First-principles data

DFT (PBEsol) predicts that the LuF3 (10-10) surface (P-3m1) (6.7 Å slab) has a calculated E_gap of 6.57 eV.

DFT (PBEsol) predicts that the zincblende MgSe (110) surface (F-43m) (12.6 Å slab) has an E_surf of 0.50 J m⁻².

AM05 gives the orthorhombic perovskite BaZrS3 (100) surface (10.8 Å slab) an E_vac − E_CBM of 4.70 eV.

DFT (PBE) gives the PtPdTe4 (001) surface (P2_1/c) (6.6 Å slab) an E_vac − E_CBM of 4.08 eV.

PBE+D3(BJ) gives a sheet of GaS (P-6m2) (1-layer) an E_vac − E_CBM of 3.69 eV.

revPBE gives NaLiTaNbO6 (C2) (remark: doubtful: it includes the strain energy of another functional's geometry) a formation energy from the elements of -2.46 eV atom⁻¹.

r2SCAN meta-GGA gives the InGaSbAs (11-20) surface (R3m) (10.8 Å slab) an E_vac − E_CBM of 4.01 eV.

revPBE gives a (010) film of Ga2AlP3 (~12 Å thick ({110} of the parent cubic lattice), outermost P replaced by Sb) an E_vac − E_CBM of 3.93 eV.

PET-OMat-S (machine-learned potential) gives B2 RuTi (Pm-3m) a formation energy from the elements of -0.75 eV atom⁻¹. When it is measured, the formation enthalpy is -154 kJ/mol (calorimetry).

DFT (PBE) gives the orthorhombic MnP (001) surface (11.7 Å slab) a density of states within about 0.2 eV of the Fermi energy of 0.552 states/eV per atom, a spin polarization around the Fermi energy of -36.29 % and a largest on-site spin moment of 2.268 μ_B.

LAK gives KGaF4 (I-4m2) (remark: doubtful: the result may owe much to the strain of another method's geometry) a calculated E_gap of 5.70 eV.

r2SCAN meta-GGA predicts that a neutral Li monovacancy (VLi) (next to 6 Cl) in ordered LiCl0.8Br0.2 (I4/mmm) (50-atom host supercell, chemical potentials taken from the elemental phases) has an E_form of 5.11 eV.